When the calcium cobalt vanadium oxide Ca$_{3}$CoVO$_{6}$ (C2/c, no. 15) is calculated with PBE+U, the mean atomic volume is 12.1 Å³/atom.
We ran LDA on wurtzite MgO (P63mc) (-0.8% uniaxial strain along [11-20]) and found that its mean atomic volume is 11.7 Å³/atom. When unstrained MgO (Fm-3m) is measured, the volume is 9.33 Å³/atom (298 K, diffraction).
When LiInTe2 (P3m1) is calculated with LAK, the mean atomic volume is 34.9 Å³/atom.
When the hafnium zirconium titanium nitride HfZrTi$_{2}$N$_{4}$ (Pmmm, no. 47) is calculated with PBEsol, the mean atomic volume is 10.7 Å³/atom.